First-principles data

| crystal | symmetry | case | functional | remark | calculated band gap [eV] | experiment |
|---|---|---|---|---|---|---|
| barium lanthanum tantalum selenide Ba2LaTaSe6 | R-3, no. 148 | - | GAM | - | 0.9 | - |
| Mg2Y3Sc | P4/mmm | - | DFT (PBEsol) | - | 0.0 | - |
| CsAcSeTe | R3m, no. 160 | - | HSE06 hybrid DFT | - | 2.7 | - |
| indium aluminum phosphide In3AlP2 | Ibam, no. 72 | - | DFT-LDA | - | 0.0 | - |
| AsAt3 | R-3 | - | B1WC | - | 2.5 | - |
| tin oxide SnO | Pca21, no. 29 | - | r2SCAN+rVV10 | - | 1.9 | SnO (P4/nmm): band gap 0.7 eV |
| YMn2Si2 | Fmmm | - | DFT-LDA | - | 0.0 | - |
| magnesium vanadium oxide MgVO2 | C2/m, no. 12 | +2% strain along [100], no Poisson relaxation | LC-ωPBE | - | 8.5 | - |
| barium indium oxide Ba3InO | Pm-3m, no. 221 | biaxially strained by +3% in the (001) plane, cell otherwise fixed | TM | - | 0.0 | - |
| K2NaLiZn2Te4 | C222, no. 21 | - | r2SCAN meta-GGA | - | 1.8 | - |
| Sr2ThAg2S5 | C2/m | - | HSE06 hybrid DFT | - | 2.1 | - |
| rhombohedral Bi2Se3 | - | uniaxial strain ∥ [11-20]: -1.2% | rVV10 | doubtful: the gap is so narrow that the bands may be crossed or inverted | 0.1 | unstrained Bi2Se3 (tetradymite, R-3m): band gap 0.27 eV (298 K) |